Computed values

tetragonal ordered PbS$_{0.25}$Se$_{0.5}$Te$_{0.25}$ (P4/mmm)
functional: r2SCAN
formation energy: -0.61 eV per atom

hexagonal CaNiAg$_{4}$ (P$\bar{6}$m2)
functional: PBEsol
remark: without LO-TO splitting
highest zone-center phonon frequency: 246 cm⁻¹

hexagonal Fe$_{5}$Co (P$\bar{6}$2m)
functional: PBEsol+SOC
density of states within about 0.4 eV of the Fermi level: 1.399 states/eV per atom
energy of mixing from Co and Fe in the P63/mmc structure: 20.87 meV/atom

NaK2Br3 (I4/mmm)
functional: PET-MAD-S 1.6 (machine-learned potential)
elastic constant C44: 6.57 GPa
Poisson's ratio (Hill average): 0.252
longitudinal speed of sound in a polycrystal: 3.241 km/s
transverse speed of sound in a polycrystal: 1.865 km/s
elastic Debye temperature: 192.4 K

orthorhombic Mn$_{6}$AlGa$_{2}$Si$_{3}$ (Immm)
functional: PBEsol
net magnetic moment: 0.98 μB per atom

NbMo3S8 (R3m)
functional: HSE06+D3(BJ)
calculated band gap: 0.00 eV

rhombohedral LiLuC$_{2}$O$_{6}$ (R$\bar{3}$)
functional: PBEsol
hole mass (harmonic mean over directions): 2.155 m_e
shear modulus (Hill average): 32.89 GPa
Young's modulus (Hill average): 83.56 GPa
elastic constant C11: 138.6 GPa
elastic constant C12: 43.05 GPa

tetragonal AlRh (I4$_{1}$/amd)
functional: SG4
formation energy: -0.72 eV per atom
observed: AlRh (Pm-3m): formation enthalpy -212.7 kJ/mol (powder, direct synthesis calorimetry)

LaScCu2Ga2 (P-3m1), P = 3 GPa
functional: LDA
density of states within about 0.2 eV of the Fermi level: 0.701 states/eV per atom

trigonal Hf$_{2}$VRh$_{9}$ (P$\bar{3}$m1)
functional: HISS
density of states within about 0.4 eV of the Fermi level: 0.435 states/eV per atom
energy of mixing from VRh3 and HfRh3 in the Pm-3m structure: 15.44 meV/atom

tau-manganese aluminum (P4/mmm), -2.4% equibiaxial strain in (110), other strain components zero
functional: PBEsol
net magnetic moment: 1.09 μB per atom

tetragonal MnCo$_{2}$Pd (P4mm), at 6 GPa
functional: r2SCAN
lattice constant a: 2.742 Å
lattice constant c: 6.587 Å
density: 9.360 g/cm³
mean distance to the nearest neighbour: 2.464 Å
shortest distance from Co to its first shell of neighbours: 2.347 Å
longest distance from Co to its first shell of neighbours: 2.963 Å